r²SCAN gives copper(II) oxide (CuO) (P4_2/mmc) a volume of 11 Å³/atom. When CuO (C2/c) is measured, the volume is 10.13 Å³/atom (diffraction).
DFT-LDA gives ordered Sn0.5Ge0.5O2 (Cmmm) a hole mass (harmonic mean over directions) of 1.330 m_e.
SevenNet-l3i5 (machine-learned potential) gives In3Au3Ni3Pd (P3m1) a volume of 18 Å³/atom.
HSE predicts that Sn2Ni2Sr (I4/mmm) has a calculated band gap of 0.0 eV.
DFT-LDA predicts that Zr4N3 (R3m) (+1.6% biaxial strain in the (0001) plane, other dimensions held) has an energy relative to the unstrained cell of 11.04 meV/atom and a mean in-plane stress, positive in tension of 7.718 GPa.
HSE06+D3(BJ) gives C2N2O6S2 (C2/c) a lowest optical phonon at the zone centre (negative if imaginary) of 44.36 cm⁻¹.
EAM (force field) predicts that Pt4CoNi3 (C2/m) has a volume of 13 Å³/atom.
r²SCAN gives NiPtCoFe (Pmmm) ((001) plane strained biaxially by +1%, remaining dimensions unchanged) a magnetic moment of 1.5 μB/atom. In experiments on unstrained Fe0.25Co0.25Ni0.25Pt0.25 (alloy, Fm-3m), the saturation moment per atom is 1.456 μB (50 K, isothermal magnetization curve).
CHGNet 0.3.0 (machine-learned potential) gives Fe4MnV5 (P4/mmm) a volume of 12 Å³/atom.
r2SCAN+rVV10 gives Ta2Cr2C3 (C2/m) a formation energy of -0.4 eV/atom.
GGA-PBEsol gives ZnAg4Hf (F-43m) a density of states within about 0.2 eV of the Fermi level of 0.283 states/eV per atom.
r²SCAN predicts that Al3Ga4P2As5 (Imm2) has a lattice constant a of 3.970 Å, a lattice constant b of 3.970 Å, a lattice constant c of 39.23 Å, a density of 4.278 g/cm³ and a mean distance to the nearest neighbour of 2.421 Å.
PET-OMat-S (machine-learned potential) gives InCoTiSc (P4mm) an elastic constant C44 of 29.34 GPa, a Poisson's ratio (Hill average) of 0.354, a longitudinal speed of sound in a polycrystal of 4.653 km/s, a transverse speed of sound in a polycrystal of 2.211 km/s and an elastic Debye temperature of 284.7 K.
MACE-MPA-0 (machine-learned potential) gives NiPtRhOs (Pmmm) (biaxially strained by +1.2% in the (010) plane) a volume of 14 Å³/atom.
MACE-MPA-0 (machine-learned potential) predicts that Eu2Au4GaGe3 (P-4m2) (remark: without LO-TO splitting) has a highest zone-center phonon of 192 cm-1.
GGA-PBEsol gives InCd2Rh3 (P4/mmm) (remark: without LO-TO splitting) a highest zone-center phonon of 197 cm-1.